DFT results

[PET-OMat-S+D3(BJ) (machine-learned potential)] HfSnS₃Se (P3m1), neutral Sn self-interstitial, pure-element reservoirs, 24-atom supercell: defect formation energy = 1.09 eV
[SevenNet-0 (machine-learned potential)] scheelite-type PbWO₄(001) slab (I4₁/a), 14.9 Å thick: E_surf = 0.23 J/m^2
[DFT-PBEsol] MgZnSn₂O₆ (R3), neutral antisite Sn on the Zn sublattice, 40-site supercell (remark: doubtful: the result may have an error that comes from the set-up or the analysis): average outward displacement of the defect's nearest neighbors = 0.214 Å
[DFT-PBE] ZrB₁₂(001) slab (Fm3̄m), 7.4 Å thick: E_vac − E_F = 5.35 eV
[DFT-HSE06] BaFe₂PbO₆ (P4/mmm): largest local spin magnetic moment μ_spin = 3.687 μB
[HSE06@PBE] SnSeS (P1), 2D form, 1 ML: theoretical bandgap = 1.78 eV [observed: SnSeS (alloy, P-3m1): band gap = 1.59 eV (nanostructure, diffuse reflectance)]
[DFT-PBEsol] cotunnite (PbCl₂): cell parameter a = 7.539 Å, length of lattice vector b = 4.484 Å, unit-cell parameter c = 9.067 Å [observed: a = 7.605 Å (compiled crystal data, on the paper's own axes)]
[DFT-PBE] SrAl₂Si₂ (P3̄m1): near-Fermi-level density of states (DOS, window half-width ≈ 0.4 eV) = 0.125 states/eV per atom
[DFT-r2SCAN] ordered Zr₀.₂Ti₀.₈N (R3̄m): cell parameter a = 3.045 Å, unit-cell parameter c = 37.34 Å
[HSE06@PBE] Mo4Se5S3 (Cm): theoretical smallest valence-to-conduction band gap at the same k-point = 1.865 eV
[DFT-PBE] orthorhombic perovskite SrSnO₃(001) slab (Pnma), 11.6 Å thick: E_vac − E_VBM = 5.90 eV [observed: SrSnO3 (Pnma): ionisation energy = 7.923 eV (film, 11 nm, in situ UPS)]
[MACE-MPA-0+D3(BJ) (machine-learned potential)] Cs₂Pb₂Br₅Cl (I4/mmm): atomic volume = 41.0 Å^3/atom
[DFT-r2SCAN] 4H-Ag(0001) slab (P6₃/mmc), 7.0 Å thick (remark: doubtful): E_vac − E_F = 4.42 eV [observed: Ag (fcc, Fm-3m): work function = 4.3 eV]
[DFT-PBE] HfNiSi, (110) film, about 10 Å thick (on the ordered crystal's own axes), with Sc for the outermost Hf: near-Fermi-level density of states (DOS, window half-width ≈ 0.2 eV) = 0.567 states/eV per atom
[DFT-PBEsol] BAlAsSb (Pmm2), neutral antisite Sb on the As sublattice, pure-element reservoirs, 32-atom supercell: defect formation energy = 0.55 eV
[PET-MAD-S 1.6 (machine-learned potential)] Y2AlSnGe2 (C2/m), (100) surface, 10.4 Å film: E_surf = 1.24 J/m^2
[DFT (LDA)] WC (R3m), neutral W vacancy (site 1 of 2), 28-atom cell: near-Fermi-level density of states (DOS, window half-width ≈ 0.4 eV) = 0.449 states/eV per atom
[LDA (VWN)] 2H-WTe₂ (P6₃/mmc): electron effective mass = 0.42 m_0
[DFT-PBEsol] AlVO4 (I-4m2), (100) surface, 7.4 Å film: E_surf = 0.37 J/m^2
[DFT-PBEsol] Al3As2Sb (Imm2): bulk modulus B_0 = 65 GPa
[r2SCAN+SOC] Pt₂AgZn (P4/mmm): near-Fermi-level density of states (DOS, window half-width ≈ 0.4 eV) = 0.361 states/eV per atom
[PBE+U] delafossite PtCoO₂(112̄0) slab, 4.2 Å thick (remark: doubtful: it includes the strain energy of another functional's geometry): E_surf = 1.78 J/m^2
[DFT (LDA)] CrWCN (Pmm2), V substituting for Cr, 12.5% V: near-Fermi-level density of states (DOS, window half-width ≈ 0.4 eV) = 0.381 states/eV per atom
[DFT-PBEsol] InGaO₃ (R32), substitutional W on the In site, 1 of 8 replaced (remark: doubtful: the moment doesn't fit the electron count, so bands are partly filled on this k-mesh): total magnetic moment per cell = 2.481 μB, largest local spin magnetic moment μ_spin = 1.617 μB